Calculated properties

| formula | symmetry | case | expt. | functional | remark | result |
|---|---|---|---|---|---|---|
| tetragonal ordered Mg0.2Zn0.8Zr | P4/mmm, no. 123 | - | - | GAM | doubtful: it includes the strain energy of another functional's geometry | formation energy -0.16 eV per atom |
| AlGa2N3 | Cmc21 | - | - | r2SCAN | - | lattice constant a 9.478 Å; lattice constant b 5.470 Å; lattice constant c 5.129 Å; density 5.207 g/cm³; mean distance to the nearest neighbour 1.905 Å; shortest distance between two atoms 1.882 Å |
| tetragonal Sc4Zr5(110) surface | I4/mmm, no. 139 | 20.2 Å thick | - | PBEsol | - | density of states within about 0.2 eV of the Fermi level 1.494 states/eV per atom |
| orthorhombic As4Ni2Sr2TaTi | C222, no. 21 | - | - | SCAN+rVV10 | - | volume 20.1 Å³ per atom |
| tetragonal LaPdRhSi2 | I-4m2, no. 119 | neutral palladium vacancy, 25 atoms/cell | - | r2SCAN | - | mean outward shift of the defect site's first shell of neighbours -0.141 Å; largest shift of a host atom 0.151 Å |
| roterbärite (BiCuPdSe3) | - | (001)-oriented surface, 13.3 Å thick | - | PET-OMat-S+D3(BJ) (machine-learned potential) | - | surface energy 0.50 J/m² |
| hexagonal Ti5Zr(10-10) surface | P-62m, no. 189 | 8.9 Å thick | - | PBEsol | - | surface energy 2.16 J/m² |
| trigonal Ge2PV6 | P31m, no. 157 | - | - | PBEsol | - | density of states within about 0.4 eV of the Fermi level 0.873 states/eV per atom |
| rhombohedral InGaZnO4 (IGZO) | R3m, no. 160 | lead on the indium site, site fraction 1/4 | - | LDA | - | computed gap between filled and empty levels 0.000 eV |
| HfSbTi2 | - | film, in (001) orientation,, thickness t ≈ 8 Å (ordered-cell indices) | - | HISS | - | density of states within about 0.2 eV of the Fermi level 0.673 states/eV per atom |
| tetragonal INdO | P4/nmm, no. 129 | - | - | rev-vdW-DF2 | - | density of states within about 0.4 eV of the Fermi level 1.726 states/eV per atom; spin polarisation near the Fermi level 100 %; largest spin moment on one atom 2.872 μB |
| orthorhombic Ca2Ge3Pd4Sn | C222, no. 21 | zinc on the germanium site (4-fold site), site fraction 1/9 | - | r2SCAN | - | density of states within about 0.4 eV of the Fermi level 0.453 states/eV per atom |
| monoclinic O6Ta2V | Cm, no. 8 | - | - | BEEF-vdW | - | magnetic moment 0.33 μB per atom |
| rock-salt AgF | Fm-3m | - | volume 14.89 Å³/atom (diffraction) | r2SCAN | - | volume 14.9 Å³ per atom |
| Pb7S5Se2 | C2/m | Bi substituting for Pb (site 1 of 4), 1 in 21 | - | PBEsol | - | computed gap between filled and empty levels 0.000 eV |
| orthorhombic AlMg14Zr | Amm2, no. 38 | - | - | LDA | - | density of states within about 0.4 eV of the Fermi level 0.497 states/eV per atom |
| monoclinic Al4CdSSb4 | Cm, no. 8 | phosphorus on the antimony site (site 2 of 4), site fraction 1/12 | - | revPBE0 | - | computed widest gap near the Fermi level 2.170 eV; computed gap between filled and empty levels 2.170 eV |
| cubic In (indium) | P4132, no. 213 | (001)-oriented surface, 4.0 Å thick | - | r2SCAN+rVV10 | - | density of states within about 0.2 eV of the Fermi level 0.317 states/eV per atom |
| orthorhombic Co3GeNiSi(100) surface | Pmn21, no. 31 | 3.7 Å thick | - | SOGGA | - | work function 4.73 eV |
| monoclinic S2Se2VZr | P2/m, no. 10 | - | - | LDA | - | density of states within about 0.2 eV of the Fermi level 0.648 states/eV per atom; spin polarisation near the Fermi level 70.34 %; largest spin moment on one atom 0.883 μB |
| tetragonal Au4RhY5(101) surface | P4/mmm, no. 123 | 10.3 Å thick | - | SOGGA | doubtful | density of states within about 0.2 eV of the Fermi level 0.753 states/eV per atom |
| CsMo2O8V | - | film, in (10-10) orientation,, thickness: approx. 15 Å | - | HSE06 | - | largest spin moment on one atom 1.524 μB |
| tetragonal Mo2Ta | P4/mmm, no. 123 | neutral molybdenum vacancy (next to 8 Mo), 24-atom supercell, Ta-rich conditions | - | PET-OMat-S (machine-learned potential) | - | formation energy 3.80 eV |
| trigonal HgS3TeZn3 | P3m1, no. 156 | phosphorus on the tellurium site, site fraction 1/4 | - | HSE12s | - | computed gap between filled and empty levels 0.000 eV |